| formula | symmetry | system | method | remark | theoretical bandgap energy [eV] | measured |
|---|---|---|---|---|---|---|
| PbSe (lead selenide) | Cmcm | under an applied pressure of 3 GPa | rev-vdW-DF2 | doubtful: the k-points may have missed a band edge, or a crossing of bands | 0.62 | PbSe (cubic, Fm-3m) at ambient pressure: band gap = 0.28 eV |
| marcasite-type RuAs$_2$ | - | uniaxially strained by +1% along [010] | GW (G0W0 from PBE) | doubtful: the k-points may have missed a band edge, or a crossing of bands | 0.79 | unstrained RuAs2 (Pnnm): band gap = 0.69 eV (powder, temperature-dependent resistivity) |
| Li$_4$Tl$_2$CS | R$\bar{3}$m | - | AM05 | - | 0.00 | - |
| BaCaTi2O6 | P4mm | on the lattice of BaSrTi2O6 | PW91 | - | 1.78 | - |
| NbMoCSi | Pmn2$_1$ | - | r2SCAN meta-GGA | - | 0.00 | - |
| ordered ZnSi$_{0.5}$Ge$_{0.5}$N$_2$ | Pc | -1% equibiaxial strain in (001) | mBJ | - | 3.99 | - |
| ordered Mg$_{0.5}$Zn$_{0.5}$GeO$_3$ | R3 | - | HSE06 hybrid DFT | - | 4.90 | - |
| Sr2NiWO6 | I4/m | - | rSCAN | - | 1.96 | band gap = 3.17 eV (powder, diffuse reflectance) |
| SrSn2As2 | R-3m | -0.8% biaxial strain in the (0001) plane | WC | - | 0.00 | - |
| orthorhombic perovskite KNbO$_3$ | - | - | r2SCAN meta-GGA | - | 2.46 | - |
| SiO$_2$ | P6$_2$22 | - | GLLB-SC | - | 9.60 | SiO2 (phase not stated): band gap = 9.0 eV (300 K) |
| tetragonal BaCu$_2$S$_2$ | - | - | GW (G0W0 from PBE) | - | 0.80 | BaCu2S2 (phase not stated): band gap = 2.3 eV |
| RuNiCl$_6$ (ruthenium nickel chloride) | - | nanosheet | LAK | - | 0.49 | - |
| InFeNP | Pmm2 | -3% equibiaxial strain in (001) | WC | - | 0.00 | - |
| Li$_2$MnCoP$_2$ (lithium manganese cobalt phosphide) | P$\bar{4}$m2 | +0.5% equibiaxial strain in (001) | DFT (PBEsol) | - | 0.00 | - |
| PbSiO$_4$ | C222$_1$ | - | HSE06@PBE | - | 2.85 | - |